Computed values

Q: What does revPBE give for GeHfO4 (space group P21/c)?
A: The calculated band gap is 2.4 eV.

Q: What does rVV10 give for Ga2B2N3P (space group Pmm2)?
A: The calculated band gap is 1.3 eV.

Q: What does PBE0 give for TiSi2O6 (space group C222)?
A: The calculated band gap is 6.8 eV.

Task: estimate the DFT (PBEsol) result for Zr2HfSiN2 (space group Amm2).
Answer: calculated band gap 0.0 eV

Q: What does DFT (PBEsol) give for ordered Zr5Al0.5Ga0.5Si3 (space group P-31m)?
A: The calculated band gap is 0.0 eV.

Q: What does r2SCAN meta-GGA give for ordered Hf0.5Zr0.25Ti0.25O2 (space group P-4m2)?
A: The calculated band gap is 2.8 eV.

Q: What does DFT (PBEsol) give for Co3Ir4Ru (space group P2) (applied [001]–[010] shear of +6.75%)?
A: The calculated band gap is 0.0 eV.

Task: estimate the DFT (PBE) result for orthorhombic ZnSiN2 (space group Pna21).
Answer: calculated band gap 3.2 eV

Task: estimate the HSE06@PBE result for a two-dimensional (2D) nanosheet of SnO (ε_yy = +4%, other strain components zero, y in-plane and ⊥ shortest lattice vector).
Answer: calculated band gap 3.3 eV

Measurements on GaN (wurtzite, P63mc) at ambient pressure find a band gap of 3.42 eV (300 K).
Q: What does GW (G0W0 from PBE) give for wurtzite GaN (space group P6_3mc) (under 8 GPa)?
A: The calculated band gap is 3.2 eV.

Experimentally, unstrained SiO2 (quartz, P3121) has a band gap of 9.0 eV (approximate).
Q: What does DFT (PBE) give for SiO2 (space group C2/c) (-2.25% biaxial strain in the (001) plane, other dimensions held)?
A: The calculated band gap is 5.6 eV.

Q: What does PBEsol+D3(BJ) give for ordered CdSe0.75Te0.25 (space group Pmm2)?
A: The calculated band gap is 0.3 eV.

Experimentally, unstrained Ga2O3 (α, corundum, R-3c) has a band gap of 5.1 eV.
Task: estimate the DFT (PBEsol) result for corundum-type Ga2O3 ((0001) plane strained biaxially by +3%).
Answer: calculated band gap 2.1 eV

Experiment gives GaP (F-43m) a band gap of 2.26 eV (zinc blende, indirect).
Task: estimate the HSEsol result for zinc-blende GaP (space group F-43m).
Answer: calculated band gap 2.2 eV

Experimentally, ZrSSe (alloy, P-3m1) has a band gap of 1.32 eV (optical absorption).
Q: What does PBE+D3(BJ) give for ZrSSe (space group P-6m2)?
A: The calculated band gap is 0.0 eV.

In experiments on MgTe (phase not stated) at ambient pressure, the band gap is 3.49 eV.
Task: estimate the PBE+D3 result for B1 MgTe (under 3 GPa).
Answer: calculated band gap 0.4 eV

Task: estimate the DFT (PBE) result for Hf2Ti2AlN3 (space group P-3m1).
Answer: calculated band gap 0.0 eV

Task: estimate the r2SCAN meta-GGA result for ordered Sc0.5In0.5N (space group R-3m).
Answer: calculated band gap 2.3 eV

Task: estimate the DFT (PBE) result for Au2Br3 (space group R-3c).
Answer: calculated band gap 0.0 eV

Task: estimate the rev-vdW-DF2 result for MoTaS3Se (space group P3m1) ((0001) plane strained biaxially by +0.5%).
Answer: calculated band gap 0.0 eV

Task: estimate the GW (G0W0 from PBE) result for ordered AlSe0.75S0.25 (space group P3m1) ((0001) plane strained biaxially by +1.5%).
Answer: calculated band gap 2.0 eV

Q: What does DFT (PBE) give for Pt4MgAu (space group P-6)?
A: The calculated band gap is 0.0 eV.

Q: What does DFT (PBE) give for InCu2Ag3 (space group P-6m2) ((0001) plane strained biaxially by +1.5%)?
A: The calculated band gap is 0.0 eV.

Task: estimate the HSE06 hybrid DFT result for a two-dimensional (2D) nanosheet of NiO (strained +1% along both in-plane axes) (remark: doubtful: the run may have ended in a false, metastable or unconverged electronic or spin state).
Answer: calculated band gap 0.0 eV

Task: estimate the GW (G0W0 from PBE) result for ordered Mg0.75Zn0.25O (space group Pm-3m) ((001) plane strained biaxially by -1%).
Answer: calculated band gap 4.3 eV

Q: What does DFT-LDA give for GeF2 (space group P4_12_12)?
A: The calculated band gap is 3.8 eV.

Q: What does PBE0 give for ordered Ga0.5Al0.5Sb (space group P3m1)?
A: The calculated band gap is 1.3 eV.

Task: estimate the HSE06 hybrid DFT result for SiBr3 (space group C2/m) (applied [100]–[010] shear of +3.38%).
Answer: calculated band gap 5.1 eV

In experiments on unstrained In2S3 (β, I41/amd), the band gap is 2.1 eV (indirect).
Q: What does HSE06@PBE give for In2S3 (space group R-3m) (under uniaxial strain of +2% in the [1-100] direction)?
A: The calculated band gap is 1.1 eV.

Q: What does HSE06@PBE give for In2ClI (space group Amm2)?
A: The calculated band gap is 1.4 eV.

Task: estimate the HSE06 hybrid DFT result for SnZrO4 (space group Cmmm).
Answer: calculated band gap 3.9 eV

Q: What does PBE0 give for Li6PBi (space group P-6m2) ((0001) plane strained biaxially by -0.75%)?
A: The calculated band gap is 1.3 eV.